{"compound": "WMoIr₂Co₄", "space_group": "Amm2", "system": "sheared by +3.6% between the [001] and [100] axes", "method": "DFT-PBEsol", "net moment [μB/atom]": 0.18}
{"compound": "zirconium germanate", "space_group": "Cmmm", "method": "DFT-PBEsol", "shear modulus (Hill average) [GPa]": 107.0, "Young's modulus (Hill average) [GPa]": 275.9, "Poisson's ratio (Hill average)": 0.289, "longitudinal speed of sound in a polycrystal [km/s]": 7.978, "transverse speed of sound in a polycrystal [km/s]": 4.348}
{"compound": "Ba₂ZrTiO₆", "space_group": "P4mm", "method": "DFT-HSE06", "calculated smallest direct gap [eV]": 4.025}
{"compound": "KLiTaNbO₆", "space_group": "R3", "method": "DFT-PBEsol", "mean electron mass [m_e]": 1.20}
{"compound": "YAl₂N₃", "space_group": "Cmc2₁", "system": "uniaxial [010] strain of +2%, laterally clamped", "method": "DFT-PBEsol", "calculated smallest direct gap [eV]": 2.307}
{"compound": "Sn7GeO8", "space_group": "Cm", "method": "DFT-r2SCAN", "calculated smallest direct gap [eV]": 1.873}
{"compound": "gamma-CuTi-type TiAg", "system": "uniaxial [100] strain of -1.5%", "method": "EAM (force field)", "volume [Å³/atom]": 17.6, "experiment": "unstrained TiAg (P4/mmm): volume 17.17 Å³/atom (diffraction)"}
{"compound": "Na₄Zn₄AsP₃", "space_group": "P4̄3m", "method": "SevenNet-0 (machine-learned potential)", "volume [Å³/atom]": 20.0}
{"compound": "CdZnSn₂O₆", "space_group": "R3", "method": "DFT-PBE", "elastic constant C33 [GPa]": 157.7, "elastic constant C44 [GPa]": 18.27, "hole mass (harmonic mean over directions) [m_e]": 2.750}
{"compound": "Sr2RuSnO6", "space_group": "P4/mmm", "system": "at 5 GPa", "method": "DFT-r2SCAN", "density of states within about 0.2 eV of the Fermi level [states/eV per atom]": 0.190, "spin polarisation near the Fermi level [%]": -96.75, "largest spin moment on one atom [μB]": 1.437}
{"compound": "VS2", "system": "sheet, +1.6% biaxial strain in its plane", "method": "DFT-PBEsol", "remark": "doubtful: a missing or small moment may come from starting with too little spin, or none", "density of states within about 0.2 eV of the Fermi level [states/eV per atom]": 0.789}
{"compound": "cubic cesium lead tribromide", "system": "uniaxial [111] strain of -0.8%", "method": "SevenNet-l3i5 (machine-learned potential)", "remark": "without LO-TO splitting", "top optical phonon [cm-1]": 75}